DFT results

Within LDA, AlPdRh₂ in I4/mmm is found to have an average volume per atom of 14 A^3/atom.

Within SevenNet-l3i5 (machine-learned potential), FeIr7 in Fm-3m (remark: not the ground state) is found to have an isotropic shear modulus μ (Hill approximation) of 131.4 GPa, a polycrystalline Young's modulus (Hill) of 346.9 GPa, an elastic constant C11 of 425.1 GPa, an elastic constant C12 of 269.6 GPa, an elastic constant C44 of 186.7 GPa and a VRH Poisson's ratio of 0.320.

Within MACE-MPA-0+D3(BJ) (machine-learned potential), double perovskite Ba₂NbO₆Sc in Fm3̄m is found to have an enthalpy of formation of -3.3 eV per atom.

Within PBEsol, AuGaO₂ in R3̄m (at 20 GPa) is found to have an average volume per atom of 11 A^3/atom.

Within CHGNet 0.3.0 (machine-learned potential), Ag₇Ir in Fm3̄m (+3% biaxial strain in the (001) plane, other dimensions held) (remark: without LO-TO splitting) is found to have a highest Γ-point phonon frequency of 122 cm^-1.

Within PBEsol, Al₂BCHf₄ in P3̄m1 is found to have a softest optical mode frequency at q = 0 (negative if unstable) of 49.74 cm^-1, a phonon-induced electrical resistivity parallel to the basal plane at room temperature of 26.43 μΩ cm, a phonon-limited electrical resistivity ρ_c at room temperature of 275.4 μΩ cm, an electron-phonon mass enhancement parameter λ of 0.548 and a mean free path of electrons at room temperature of 4.859 nm.

ClCsLi₂Se in I4mm was studied in LAK, where its directionally averaged hole effective mass (harmonic mean) equals 2.505 m₀.

Ga₃InP₃Sb in Amm2 was studied in B1WC, where its calculated band gap E_g equals 1.1 eV.

PdSn₂ in Pnnm was studied in r2SCAN, where its softest optical mode frequency at q = 0 (negative if unstable) equals 45.85 cm^-1.

Within r2SCAN, BaZn2Ge2 in Fmmm is found to have an average volume per atom of 22 A^3/atom.

Within LDA, Ag₂AsCu₄PS₈ in Pm is found to have an electron effective mass m* of 0.15 m₀.

Within PBEsol, HfMgSc in P3m1 is found to have an enthalpy of formation of 0.0 eV per atom.

GaI₄In₂Na in P2/m (-1.5% uniaxial strain along [001]) was studied in TM (remark: doubtful: the differences between the cells may be largely numerical noise or rounding), where its average volume per atom equals 37 A^3/atom.

AsBeK in P6̄m2 was studied in r2SCAN, where its electron effective mass m* equals 0.49 m₀.

CdF₄Rb₂ in I4/mmm was studied in r2SCAN, where its electron effective mass m* equals 0.52 m₀.

Within HSE06, CGeSi₆Sn₄ in C2 (+2.4% biaxial strain in the (001) plane) is found to have an average volume per atom of 23 A^3/atom.

K2TeO4 in I4/mmm was studied in r2SCAN+D3(BJ), where its directionally averaged hole effective mass (harmonic mean) equals 2.168 m₀.

MoNiAl2 in Fm-3m (+3% biaxial strain in the (001) plane, other dimensions held) was studied in PBEsol, where its mean nearest-neighbor separation equals 2.639 angstrom, its shortest bond length from Mo to its first coordination sphere equals 2.639 angstrom and its largest Mo–ligand distance in the first coordination shell equals 2.639 angstrom.

Cu2Co in P-3m1 was studied in SevenNet-l3i5 (machine-learned potential), where its enthalpy of formation equals 0.2 eV per atom.

Ga₂GeMgN₄ in I4̄2m (-0.5% uniaxial strain along [001]) was studied in PBEsol, where its strain energy E_s equals 0.121 meV atom⁻¹ and its stress along the uniaxial loading direction (positive for tension) equals -0.606 GPa.

CoO₆PbRu in P312 was studied in r2SCAN, where its softest optical mode frequency at q = 0 (negative if unstable) equals 87.10 cm^-1.

Within r2SCAN+D3(BJ), barium disulfide in Immm is found to have an enthalpy of formation of -1.7 eV per atom.

O₄Se₃Y₄ in Amm2 (on the lattice of La4Se3O4) was studied in PBEsol (remark: doubtful: the k-mesh, or the interpolation on it, may be too coarse), where its calculated band gap E_g equals 0.2 eV.

AuBaO₂ in C2/m was studied in PET-OMAD-S (machine-learned potential), where its softest optical mode frequency at q = 0 (negative if unstable) equals 35.45 cm^-1, its Tr(κ_L)/3 at room temperature equals 1.732 W/mK and its mean phonon thermal conductivity κ_ph at room temperature, excluding phonon-isotope scattering equals 1.737 W/mK.

Within GAM, IrRh₃ in Pm3̄m (+1.5% uniaxial strain along [001]) (remark: without LO-TO splitting) is found to have a highest Γ-point phonon frequency of 238 cm^-1.

Within HSE06, BY₂ in R3̄m is found to have a near-Fermi-level density of states (DOS, window half-width ≈ 0.2 eV) of 0.774 states/eV per atom and a mean carrier speed at the Fermi energy of 2.634 10⁵ m/s.

Sr2CuInO3S in P4/nmm (-0.8% biaxial strain in the (001) plane) was studied in DSH, where its calculated band gap E_g equals 3.0 eV. Experimentally, unstrained Sr2CuInO3S (P4/nmm) has a band gap of 2.29 eV (powder, diffuse reflectance).

Within r2SCAN+D4, Cs₃F₃O₃Te in R3 (remark: without LO-TO splitting) is found to have a highest Γ-point phonon frequency of 772 cm^-1.

Br₂KRb in Fm3̄m was studied in revPBE0, where its calculated direct gap E_g,dir equals 6.040 eV.

Within r2SCAN, double perovskite GeLa₂MgO₆ (at 20 GPa) (remark: without LO-TO splitting) is found to have a highest Γ-point phonon frequency of 839 cm^-1.

Within BEEF-vdW, AlCd₃Pt₄ in I4/mmm is found to have an average volume per atom of 17 A^3/atom.

Within MACE-MPA-0 (machine-learned potential), InO₆Y₃ in R3 is found to have a polycrystalline transverse sound velocity of 3.234 km s⁻¹ and a Debye temperature from elastic wave velocities of 441.6 K.